First-principles data

When C2N2O6Se2 in C2/c (keeping the C2N2O6S2 lattice) is calculated with DFT (LDA) (remark: doubtful), the hole mass (harmonic mean over directions) is 3.458 m_e.

We ran DFT (PBEsol) on Cr2MoVC2 in Pm and found that its lowest optical phonon at the zone centre (negative if imaginary) is 167.2 cm⁻¹.

When AgIn6Sn in P4/mmm is calculated with DFT (r2SCAN), the energy of formation is 0.1 eV per atom.

We ran MACE-MPA-0 (machine-learned potential) on Hf5Al15La3O37 in Cc and found that its energy of formation is -3.2 eV per atom.

We ran rev-vdW-DF2 on HfZrSiGe in Pmmm and found that its density of states within about 0.2 eV of the Fermi level is 0.408 states/eV per atom and its mean Fermi velocity is 4.400 10⁵ m/s.

In the lab, unstrained BaSi2 (Pnma) shows a band gap of 1.24 eV (diffuse reflectance). When trigonal BaSi2 in P-3m1 (-1.5% biaxial strain in the (11-20) plane) is calculated with hybrid DFT (HSE06), the calculated band gap is 0.0 eV.

When Ni8As2P in C2/m is calculated with hybrid DFT (HSE06), the volume is 11 Å³ per atom.

When Sn3MgS4 in R-3m is calculated with SevenNet-l3i5 (machine-learned potential), the shear modulus (Hill average) is 22.14 GPa, the Young's modulus (Hill average) is 58.75 GPa, the elastic constant C11 is 78.53 GPa, the elastic constant C12 is 40.68 GPa, the elastic constant C13 is 46.83 GPa and the elastic constant C33 is 84.07 GPa.